GGA-PBEsol predicts that B substituting for C in Tl3CO3F (P63/m) (1 in 4) (remark: doubtful: the moment doesn't fit the electron count, so bands are partly filled on this k-mesh) has a computed largest energy gap near the Fermi level of 1.480 eV and a computed ε(lowest unoccupied) − ε(highest occupied) of 0.000 eV.
DD-RSH-CAM predicts that As incorporated on the P sublattice (next to 1 Ga and 3 In) in In5GaP6 (P2) (1 in 12) has a computed largest energy gap near the Fermi level of 1.416 eV and a computed ε(lowest unoccupied) − ε(highest occupied) of 1.416 eV.
HSEsol predicts that Sb incorporated on the Ir sublattice in Ba4IrO6 (R-3c) (1 in 4) has a computed largest energy gap near the Fermi level of 2.223 eV, a computed ε(lowest unoccupied) − ε(highest occupied) of 0.330 eV, a total spin magnetic moment of the cell of 2 μ_B and a largest local spin magnetic moment μ_spin of 0.998 μ_B.
HSE06+D3(BJ) predicts that neutral antisite Se on the Te sublattice (site 2 of 4) in ordered HfS0.25Se0.75Te (Pm) (24-atom cell) has a computed largest energy gap near the Fermi level of 0.434 eV and a computed ε(lowest unoccupied) − ε(highest occupied) of 0.434 eV.
HSE predicts that neutral antisite Ga on the Al sublattice in ordered In0.125Ga0.625Al0.25N (C222) (32-atom cell) has a computed largest energy gap near the Fermi level of 2.935 eV and a computed ε(lowest unoccupied) − ε(highest occupied) of 2.935 eV.
B3PW91 gives Sb incorporated on the Bi sublattice in Bi2Se3O10 (C2/c) (1 in 4) a computed largest energy gap near the Fermi level of 5.237 eV and a computed ε(lowest unoccupied) − ε(highest occupied) of 5.237 eV.
DD-r2SCANH gives Li2SrSiO4 (I-42m) a computed largest energy gap near the Fermi level of 8.767 eV and a computed ε(lowest unoccupied) − ε(highest occupied) of 8.767 eV.
HSE gives SnSCNF (Pnma) a computed largest energy gap near the Fermi level of 3.652 eV and a computed ε(lowest unoccupied) − ε(highest occupied) of 3.652 eV.
r2SCAN+SOC gives Ga incorporated on the Ge sublattice in wurtzite-stannite Cu2HgGeS4 (1 in 4) a computed largest energy gap near the Fermi level of 0.484 eV and a computed ε(lowest unoccupied) − ε(highest occupied) of 0.000 eV. Measurements on undoped Cu2HgGeS4 (high-temperature orthorhombic, Pmn21) find a band gap of 1.6 eV.
r²SCAN predicts that ordered Pb2SnS1.5Se1.5 (P1) has a computed largest energy gap near the Fermi level of 0.468 eV and a computed ε(lowest unoccupied) − ε(highest occupied) of 0.468 eV.
OFR2 predicts that Al incorporated on the Zn sublattice (4-fold site) in Zn3Ga2Si3N8 (Cmm2) (1 in 6) has a computed largest energy gap near the Fermi level of 0.535 eV and a computed ε(lowest unoccupied) − ε(highest occupied) of 0.000 eV.
HSE03 predicts that Pb incorporated on the Sc sublattice in thortveitite-type Sc2Ge2O7 (C2/m) (12.5% Pb) has a computed largest energy gap near the Fermi level of 3.336 eV, a computed ε(lowest unoccupied) − ε(highest occupied) of 0.922 eV, a total spin magnetic moment of the cell of 1 μ_B and a largest local spin magnetic moment μ_spin of 0.214 μ_B.
DD-PBE0 predicts that Sc3In2AlN6 (Pmm2) has a computed largest energy gap near the Fermi level of 2.197 eV and a computed ε(lowest unoccupied) − ε(highest occupied) of 2.197 eV.
r²SCAN predicts that Se incorporated on the In sublattice in InGaZnO4 (R3m) (1 in 4) has a computed largest energy gap near the Fermi level of 1.923 eV and a computed ε(lowest unoccupied) − ε(highest occupied) of 0.000 eV. Measurements on undoped InGaZnO4 (phase not stated) find a band gap of 3.4 eV.
GGA-PBEsol gives a neutral As vacancy in KAs4O6Br (P6/mmm) (36-atom cell) (remark: doubtful: the cell isn't fully relaxed) a computed largest energy gap near the Fermi level of 2.851 eV and a computed ε(lowest unoccupied) − ε(highest occupied) of 0.109 eV.
HSE predicts that Ca2B2SiO7 (P-421m) has a computed largest energy gap near the Fermi level of 7.753 eV and a computed ε(lowest unoccupied) − ε(highest occupied) of 7.753 eV.
HSE predicts that Re incorporated on the Ta sublattice in Ba2LaTaO6 (R-3) (1 in 4) has a computed largest energy gap near the Fermi level of 1.798 eV, a total spin magnetic moment of the cell of 2 μ_B and a largest local spin magnetic moment μ_spin of 1.569 μ_B.
r2SCAN+D3(BJ) gives ordered MgSn0.5Si0.5N2 (P2_1) a computed largest energy gap near the Fermi level of 2.853 eV and a computed ε(lowest unoccupied) − ε(highest occupied) of 2.853 eV.
HSE gives F substituting for O (next to 1 Al, 1 Ga and 2 Sc) in ScGa2AlO6 (C2/c) (8.33% F) a computed largest energy gap near the Fermi level of 4.243 eV and a computed ε(lowest unoccupied) − ε(highest occupied) of 0.000 eV.
DSH gives neutral antisite Al on the Ga sublattice (site 1 of 5) in Ga5AlAs5Sb (Pm) (24-atom cell) a computed largest energy gap near the Fermi level of 1.277 eV and a computed ε(lowest unoccupied) − ε(highest occupied) of 1.277 eV.
HSE06+D3(BJ) predicts that N incorporated on the S sublattice (site 1 of 3) in ordered In0.625Ga0.375Se0.625S0.375 (P3m1) (1 in 9) (remark: doubtful) has a computed largest energy gap near the Fermi level of 0.691 eV, a total spin magnetic moment of the cell of 1 μ_B and a largest local spin magnetic moment μ_spin of 0.403 μ_B.
HSE predicts that a neutral In monovacancy (site 4 of 5) in ordered In0.625Al0.375As (Cm) (32-atom cell) has a computed largest energy gap near the Fermi level of 1.010 eV and a computed ε(lowest unoccupied) − ε(highest occupied) of 0.000 eV.
HSE predicts that B substituting for Ga in chalcopyrite AgGaS2 (I-42d) (1 in 8) has a computed largest energy gap near the Fermi level of 2.390 eV and a computed ε(lowest unoccupied) − ε(highest occupied) of 2.390 eV. Experimentally, undoped AgGaS2 (I-42d) has a band gap of 2.7 eV (77 K, photoluminescence excitation).
DD-RSH-CAM gives CaMnF6 (R-3) a computed largest energy gap near the Fermi level of 9.750 eV, a computed ε(lowest unoccupied) − ε(highest occupied) of 9.750 eV and a largest local spin magnetic moment μ_spin of 2.833 μ_B.